Simulation summary

With GGA-PBEsol, we obtain for Ag2NiSn in F-43m a ΔE_f of 0.02 eV per atom. Calculations on monoclinic LiAuTe4 in P2/c, No. 13 (in the unit cell of AuAgTe4) with GGA-PBEsol yield an average nearest-neighbour interatomic distance of 2.684 Å and a ⟨d⟩ from the Li site to its 6 NNs of 2.928 Å. Calculations on orthorhombic CuInO in Cmme, No. 67 with GGA-PBE (remark: doubtful: the average over energy may be far from the value at the Fermi level itself, and can even change the other way) yield a DOS within ~0.4 eV of E_F of 0.155 states/eV per atom. Calculations on trigonal Mo2SSe2Te in P3m1, No. 156 (biaxial ε_∥ = -1.5%, (0001) plane) with HSE06@PBE yield a theoretical electronic band gap of 0.84 eV. With HSE, we obtain for cubic zirconium orthosilicate (ZrSiO4) in F-43m, No. 216 a theoretical electronic band gap of 6.39 eV. In the lab, ZrSiO4 (body-centred tetragonal, I41/amd) shows a band gap of 6.5 eV (approximate experimental value). With HSE06+D3(BJ)-ATM, we obtain for AgVO3 in C2/c a theoretical electronic band gap of 3.22 eV. Calculations on tetragonal Al2CoRu in P4/mmm, No. 123 with r²SCAN (remark: doubtful: it includes the strain energy of another functional's geometry) yield a ΔE_f of -0.61 eV per atom. With MACE-MPA-0 (machine-learned potential), we obtain for rhombohedral NiIrSi4 in R-3m, No. 166 (remark: without LO-TO splitting) a highest phonon wavenumber at q = 0 (without LO–TO splitting) of 348 1/cm. With GGA-PBE, we obtain for trigonal PbSiBi2 in P3m1, No. 156 (remark: doubtful: it includes the strain energy of another functional's geometry) a ΔE_f of 0.37 eV per atom. With LDA, we obtain for trigonal GeSi3 in P3m1, No. 156 (remark: doubtful: the gap is so narrow that the bands may be inverted) an electron effective mass m* of 0.27 mₑ. Calculations on cubic titanium mononitride (TiN) in Fm-3m, No. 225 (in the unit cell of HfN) with GGA-PBE yield a bulk elastic modulus of 106 GPa. In experiments on unstrained TiN (rock-salt, Fm-3m), the bulk modulus is 318 GPa. Calculations on trigonal Ge2SbGaTe5 in P3m1, No. 156 (biaxial ε_∥ = -1.5%, (0001) plane) with vdW-DF-cx yield a DOS within ~0.2 eV of E_F of 0.334 states/eV per atom. Calculations on cubic HgMoTa2 in Fm-3m, No. 225 with PET-MAD-S 1.6 (machine-learned potential) (remark: without LO-TO splitting) yield a highest phonon wavenumber at q = 0 (without LO–TO splitting) of 174 1/cm. Calculations on monoclinic AlBi3O6 in Cm, No. 8 with SCAN yield a theoretical electronic band gap of 1.57 eV. With r²SCAN, we obtain for orthorhombic Nb2TaN3 in Immm, No. 71 an average volume per atom of 10.8 A^3/atom. Calculations on tetragonal SnHfSi2O8 in I-4m2, No. 119 ([100]–[001] shear strain: +3%) with SevenNet-0 (machine-learned potential) yield an E_strained − E_unstrained of 2.590 meV/atom and a stress in shear of 2.486 GPa. With rev-vdW-DF2, we obtain for monoclinic Sn2CdGeO4 in Cm, No. 8 (at 1.5 GPa) a distance from cadmium to the furthest atom in its first coordination sphere of 2.495 Å and a change in cell volume of -3.018 %. With PET-OMat-S (machine-learned potential), we obtain for TmMg in Pm-3m an average volume per atom of 26.3 A^3/atom. Experiment gives it a volume of 26.35 Å³/atom (diffraction). With AM05, we obtain for Ni6MgAlC2 in P4/mmm (at 15 GPa) a DOS within ~0.2 eV of E_F of 0.493 states/eV per atom. Calculations on trigonal Co9NbTa2 in P-3m1, No. 164 with optB88-vdW yield a theoretical electronic band gap of 0.00 eV. With HSE, we obtain for cubic Si7Ge in P-43m, No. 215 a theoretical electronic band gap of 0.98 eV. With mBJ, we obtain for orthorhombic Si2GeO6 in C222, No. 21 a theoretical min. direct gap of 7.441 eV. With GGA-PBEsol, we obtain for a free-standing 2D crystal of Hf4SSe7 a VBM depth below vacuum of 5.65 eV. With PET-OMat-S (machine-learned potential), we obtain for AlInN2 in R-3m a Hill shear modulus of 118.4 GPa, an E_Hill of 293.8 GPa, an elastic constant C11 of 374.4 GPa, an elastic constant C12 of 126.2 GPa, an elastic constant C13 of 69.47 GPa and an elastic constant C33 of 422.2 GPa. Calculations on tetragonal LaCa2CP in P4mm, No. 99 with r²SCAN yield a ΔE_f of -0.62 eV per atom. Calculations on cubic tungsten triselenide (WSe3) in Pm-3m, No. 221 with AM05 yield a DOS within ~0.2 eV of E_F of 0.678 states/eV per atom and an average band velocity magnitude at E_F of 6.148 10⁵ m/s. Calculations on inverse spinel ferrosoferric oxide (at 2 GPa) with GGA-PBEsol yield a lattice parameter along the a axis of 8.238 Å, a volumetric mass density of 5.502 g/cm3, an average nearest-neighbour interatomic distance of 1.898 Å, a minimum first-shell distance around Fe of 1.848 Å, a distance from iron to the furthest atom in its first coordination sphere of 2.023 Å and a change in cell volume of -1.036 %. As measured, Fe3O4 (Fd-3m) at ambient pressure has a = 8.395 Å (diffraction) and a density of 5.18 g/cm³ (298 K). With GGA-PBEsol, we obtain for monoclinic Si3C2Ge in Cm, No. 8 (biaxial ε_∥ = -1.6%, (001) plane) (remark: doubtful) an E_strained − E_unstrained of 6.039 meV/atom and an average in-plane stress (σ_xx + σ_yy)/2 (tensile > 0) of -4.191 GPa. With GGA-PBEsol, we obtain for orthorhombic hafnium titanate (HfTiO4) in Pmmn, No. 59 (at 4 GPa) an electron effective mass m* of 0.90 mₑ. With PW91, we obtain for Mo3Pt in Pm-3m a Poisson's ratio (Voigt–Reuss–Hill average) of 0.307, a longitudinal sound velocity v_l (polycrystalline) of 5.668 km/s, a v_t (polycrystal) of 2.989 km/s and a Debye temperature Θ_D from the average sound velocity of 398.3 K. With PBEsol+D3(BJ), we obtain for monoclinic Zn2CdMgS4 in Pm, No. 6 (remark: doubtful) a directionally averaged hole effective mass (harmonic mean) of 0.409 mₑ. Calculations on tetragonal InLaN2 in P4/mmm, No. 123 with WC yield a DOS within ~0.2 eV of E_F of 0.339 states/eV per atom and an average band velocity magnitude at E_F of 3.117 10⁵ m/s.